monoclinic PbTi₄O₉ [C2] by optB88-vdW (remark: doubtful: it includes the strain energy of another functional's geometry) -> enthalpy of formation -3.04 eV per atom
Cu4ZrSnSe6 [Cm] by HSE06 hybrid DFT -> calculated band gap Eg 0.65 eV
tetragonal WTiO₄ [I4₁md], +2.4% (001) biaxial strain by r2SCAN meta-GGA (remark: doubtful: the average over energy may be far from the value at the Fermi level itself, and can even change the other way) -> N(E) within ~0.4 eV of EF 0.475 states/eV per atom
orthorhombic Pb₂ZrTiO₆ [Pmm2], +1.5% (001) biaxial strain by DFT-LDA (remark: doubtful) -> electron effective mass m* 1.03 mₑ
V6C3B [R3], on the lattice of V6C3N by SCAN -> N(E) within ~0.2 eV of EF 0.500 states/eV per atom
PbFe4As10O22 [P-1], +1% biaxial strain in the (001) plane by rVV10 (remark: not the ground state) -> magnetization M 0.54 μ_B/atom
rhombohedral ordered GaTe₀.₅S₀.₅ [R3m], uniaxially strained by -1% along [11̄00] by r²SCAN+D3(BJ) -> electron effective mass m* 0.20 mₑ
orthorhombic C₃H₅N₃O₈ [Cmc2₁] by r²SCAN+D3(BJ) -> atomic volume 9.7 Å³/atom; vs measured: volume = 10.48 Å³/atom (293 K, diffraction)